DFT results

| crystal | symmetry | system | functional | remark | result | experimental value |
|---|---|---|---|---|---|---|
| TaMo2CN2 | Cm | +1.6% biaxial strain in the (100) plane | PET-OMat-S (machine-learned potential) | - | energy relative to the unstrained cell 11.12 meV/atom; mean in-plane stress, positive in tension 10.33 GPa | - |
| Mg2Zn2STe3 | Pm | - | HSE06@PBE | - | calculated smallest direct gap 1.371 eV | - |
| B20 RuGe | - | - | AM05 | doubtful: the gap is so narrow that the bands may be crossed or inverted | calculated band gap 0.13 eV | band gap 0.15 eV (B20 cubic, ceramic, electrical resistivity) |
| AgIn | P4/mmm | +1% biaxial strain in the (110) plane | PBEsol | - | density of states within about 0.2 eV of the Fermi level 0.333 states/eV per atom; mean Fermi velocity 12.40 10⁵ m/s; energy relative to the unstrained cell 0.769 meV/atom; mean in-plane stress, positive in tension 0.771 GPa | - |
| sinoite (Si2N2O) | - | -3% biaxial strain in the (010) plane | PBEsol | - | lowest optical phonon at the zone centre (negative if imaginary) 197.5 cm⁻¹ | - |
| GaScO3 | P3m1 | on the lattice of AlScO3 | GW (G0W0 from PBE) | - | calculated band gap 3.63 eV | - |
| ScAlO3 | R3 | R3 order with 50% unlike pairs | MACE-MPA-0 (machine-learned potential) | - | formation energy -3.35 eV/atom | - |
| Ti3VO8 | Cm | -1% biaxial strain in the (001) plane | LDA | doubtful: the gap is so narrow that the bands may be crossed or inverted | calculated band gap 0.14 eV | - |
| GePbCSn | P3m1 | - | rev-vdW-DF2 | - | density of states within about 0.2 eV of the Fermi level 0.307 states/eV per atom | - |
| Si4C3Ge | P-43m | - | LDA | without LO-TO splitting | highest zone-center phonon 661 cm-1 | - |
| Ge3Si7 | Cm | -1% biaxial strain in the (100) plane | LDA | - | electron effective mass 0.27 m_e | - |
| zinc-blende GaN | F-43m | on the lattice of AlN | PBEsol | without LO-TO splitting | highest zone-center phonon 600 cm-1 | unstrained GaN (F-43m): highest zone-centre phonon 552 cm⁻¹ |